Simulation summary

PBE gives Cu (Fm-3m) a volumetric mass density of 8.811 g/cc, a mean nearest-neighbor separation of 2.568 angstrom, a lattice parameter a of 3.632 angstrom and an average distance from the Cu site to its 12 nearest neighbors of 2.568 angstrom. As measured, it has a density of 8.96 g/cm³ (fc cubic, 293 K) and a = 3.61 Å (cubic).

PBEsol gives beta′-AgCd a volumetric mass density of 10.09 g/cc, a mean nearest-neighbor separation of 2.867 angstrom, a lattice parameter a of 3.310 angstrom and an average distance from the Cd site to its 8 nearest neighbors of 2.867 angstrom. In the lab, it shows a = 3.332 Å (β, CsCl type).

PBE gives CsCl-type PdMg (Pm-3m) a volumetric mass density of 6.723 g/cc, a mean nearest-neighbor separation of 2.758 angstrom, a lattice parameter a of 3.184 angstrom and an average distance from the Mg site to its 8 nearest neighbors of 2.758 angstrom. When it is measured, a = 3.17 Å (B2).

PBE+D3(BJ) gives rhombohedral SnSb$_{2}$P$_{2}$I$_{2}$ (R3m, no. 160) a volumetric mass density of 5.987 g/cc, a mean nearest-neighbor separation of 2.873 angstrom, a lattice parameter a of 3.868 angstrom, a c of 43.54 angstrom and an average Sb-site bond length (first coordination sphere) of 3.029 angstrom.

PBE predicts that tetragonal FeCa$_{2}$SbO$_{6}$ (P4/mmm, no. 123) has a volumetric mass density of 4.768 g/cc, a mean nearest-neighbor separation of 2.083 angstrom, a lattice parameter a of 3.899 angstrom, a c of 8.103 angstrom and an average distance from the Sb site to its 6 nearest neighbors of 1.957 angstrom.

PBE gives ZrMoN2 (R-3m) a volumetric mass density of 8.068 g/cc, a mean nearest-neighbor separation of 2.226 angstrom, a lattice parameter a of 3.194 angstrom, a c of 15.04 angstrom and an average distance from the Zr site to its 6 nearest neighbors of 2.237 angstrom.

PBEsol gives monoclinic V$_{2}$MnO$_{6}$ (C2/m, no. 12) a volumetric mass density of 3.626 g/cc, a mean nearest-neighbor separation of 1.743 angstrom, a lattice parameter a of 9.800 angstrom, a lattice constant b of 3.424 angstrom, a c of 6.953 angstrom and an interaxial angle β in the conventional cell of 97.02 °. Experiment gives V2MnO6 (C2/m) a = 9.301, b = 3.532, c = 6.752 Å (powder XRD, on the paper's own axes).

PBEsol gives cubic perovskite HfPbO$_{3}$ a volumetric mass density of 10.26 g/cc, a mean nearest-neighbor separation of 2.233 angstrom, a lattice parameter a of 4.125 angstrom and an average distance from the Hf site to its 6 nearest neighbors of 2.062 angstrom.